Computed values

Crystal  Symmetry  System  Method  Remark  Least direct gap by G0W0 from r2SCAN [eV]  Excess of the least direct gap over the band gap by G0W0 from r2SCAN [eV]  measured
wurtzite-derived Zn3MoN4  -  start: r²SCAN  G₀W₀@r2SCAN  -  3.57  0.24  -
(NO2)SbF6  Cmmm  start: r²SCAN  G₀W₀@r2SCAN  -  9.32  0.06  -
zinc orthotitanate  Imma, No. 74  start: r²SCAN  G₀W₀@r2SCAN  -  3.82  0.23  Zn2TiO4 (cubic inverse spinel, Fd-3m): optical gap = 3.56 eV (direct Tauc plot, phase assigned within multiphase powder, diffuse reflectance Tauc plot)
Ba2ZrF8  Pnma  start: r²SCAN  G₀W₀@r2SCAN  -  10.54  0.00  -
ZnIn2SnP4  I-42m  start: r²SCAN  G₀W₀@r2SCAN  -  1.53  0.00  -
X2 phase yttrium orthosilicate  -  start: r²SCAN  G₀W₀@r2SCAN  -  7.32  0.02  optical gap = 6.69 eV (8 K)
InGa2As3  Cc  start: r²SCAN  G₀W₀@r2SCAN  -  1.02  0.00  -
AlGeO3  P-31m, No. 162  start: r²SCAN  G₀W₀@r2SCAN  -  6.29  0.00  -
CdBe4Te5  I-4m2, No. 119  start: r²SCAN  G₀W₀@r2SCAN  -  2.92  0.00  -
La2O2(O2)  C2/m, No. 12  start: r²SCAN  G₀W₀@r2SCAN  -  6.05  0.14  -
PbSb2O6-type calcium metaantimonate  -  start: r²SCAN  G₀W₀@r2SCAN  -  5.92  0.33  -
Ba2ZnSb2  Ibam, No. 72  start: r²SCAN  G₀W₀@r2SCAN  -  1.18  0.20  -
Sb8Se9S3  P-1  start: r²SCAN  G₀W₀@r2SCAN  -  1.62  0.07  -
hexagonal strontium nickelate  -  start: r²SCAN  G₀W₀@r2SCAN  -  2.98  0.18  -
NaDyO2  C2/c  -  G₀W₀@r2SCAN  4f levels left out  6.66  0.00  -
orthorhombic perovskite strontium plumbate  -  start: r²SCAN  G₀W₀@r2SCAN  -  1.57  0.00  band gap = 1.76 eV (optical)